{"compound": "Sr2LuRuO6", "space_group": "P21/c", "observed": "volume = 13.36 Å³/atom (diffraction)", "method": "HSE", "atomic volume [Å³ per atom]": 13.3}
{"compound": "monoclinic NaZr2Te4", "space_group": "#10", "method": "r²SCAN", "atomic volume [Å³ per atom]": 31.7}
{"compound": "Cr2C", "space_group": "Pbcn", "method": "GGA-PBEsol", "atomic volume [Å³ per atom]": 9.5}
{"compound": "hexagonal Li2O2", "space_group": "P63/mmc", "observed": "volume = 8.47 Å³/atom (diffraction)", "method": "HSE", "atomic volume [Å³ per atom]": 8.0}